Simulation summary

FOTl (space group Pnma) by r2SCAN -> volume 13.4 Å³ per atom
CeIr3 (space group P63/mmc) by PBE -> volume 17.2 Å³ per atom; vs expt.: CeIr3 (R-3m): volume = 17.65 Å³/atom (diffraction)
AlAs₂B (space group I-42d) by HSE06 -> volume 17.8 Å³ per atom
Li₂MnTe₂ (lithium manganese telluride) (space group P-42m) by r2SCAN -> volume 26.4 Å³ per atom
ThSi2-type GdSi₂ by r2SCAN -> volume 19.4 Å³ per atom
Ba₃TiRe₂O₉ (barium titanium rhenium oxide) (space group Amm2) by r2SCAN+U -> volume 13.1 Å³ per atom
NaPN2 (space group R-3m) by r2SCAN -> volume 8.9 Å³ per atom; vs expt.: NaPN2 (I-42d): volume = 10.78 Å³/atom (diffraction)
LiMn2AsO6 (space group P1) by r2SCAN+U -> volume 10.0 Å³ per atom
LiSn₂Te₃ (lithium tin telluride) (space group Immm), no spin by r2SCAN -> volume 29.4 Å³ per atom
tetragonal F₄PbSn (space group P4/nmm) by HSE06 -> volume 17.3 Å³ per atom
FeCrO₄ (iron chromium oxide) (space group Cmmm) by r2SCAN+U -> volume 9.8 Å³ per atom
TcO₂ (technetium oxide) (space group P4₂/mnm) by r2SCAN -> volume 11.1 Å³ per atom
CsTlCl₂ (cesium thallium chloride) (space group Fm-3m) by r2SCAN+rVV10 -> volume 30.7 Å³ per atom
Sr₄NiTaO₈ (strontium nickel tantalum oxide) (space group Cmmm) by r2SCAN+U -> volume 13.8 Å³ per atom
CoPSe (space group Pmn21) by PBEsol -> volume 14.4 Å³ per atom
KLaMgMoO₆ (space group P2₁/m) by r2SCAN -> volume 12.4 Å³ per atom
pirquitasite (Ag₂S₄SnZn) (space group I-4) by r2SCAN -> volume 23.0 Å³ per atom
LiSiBO4 (space group C2221) by r2SCAN -> volume 9.5 Å³ per atom; vs expt.: LiSiBO4 (I-4): volume = 9.29 Å³/atom (diffraction)
CsInSe₂ (cesium indium selenide) (space group Immm) by r2SCAN+rVV10 -> volume 34.4 Å³ per atom
Na₄CoO₄ (sodium cobalt oxide) (space group P-42₁c) by r2SCAN -> volume 12.8 Å³ per atom
WSeF4 (space group I4mm) by r2SCAN+D4 -> volume 19.7 Å³ per atom
K3AcBr6 (space group C2/m) by r2SCAN0 -> volume 41.3 Å³ per atom
Sr2CaWO6 (space group I4/m) by r2SCAN -> volume 13.8 Å³ per atom; vs expt.: Sr2CaWO6 (P21/c): volume = 13.84 Å³/atom (293 K, diffraction)
n = 2 Ruddlesden–Popper O₇Sr₃Ti₂ by r2SCAN -> volume 12.9 Å³ per atom; vs expt.: volume = 12.92 Å³/atom (diffraction)
double perovskite Cl₆Cs₂NaSb (space group Fm-3m) by PBE -> volume 32.9 Å³ per atom
NaMn₂CrO₆ (sodium manganese chromium oxide) (space group P6₃/m) by r2SCAN+rVV10 -> volume 11.9 Å³ per atom
MgGe(BO3)2 (space group R-3) by r2SCAN -> volume 8.7 Å³ per atom
Li₂FeCrO₄ (lithium iron chromium oxide) (space group C2/c) by PBE -> volume 9.0 Å³ per atom
K₉Rh₂O₉ (potassium rhodium oxide) (space group C2/m) by r2SCAN -> volume 18.3 Å³ per atom
K-In-Bi compound KInBi₂ (space group I4/mmm) by LDA -> volume 30.9 Å³ per atom
AgRuF₇ (silver ruthenium fluoride) (space group C2/c) by r2SCAN -> volume 16.3 Å³ per atom; vs expt.: AgRuF7 (P21/c): volume = 14.41 Å³/atom (diffraction)
LaCoSb₂ (lanthanum cobalt antimonide) (space group P4/nmm) by PBE -> volume 24.6 Å³ per atom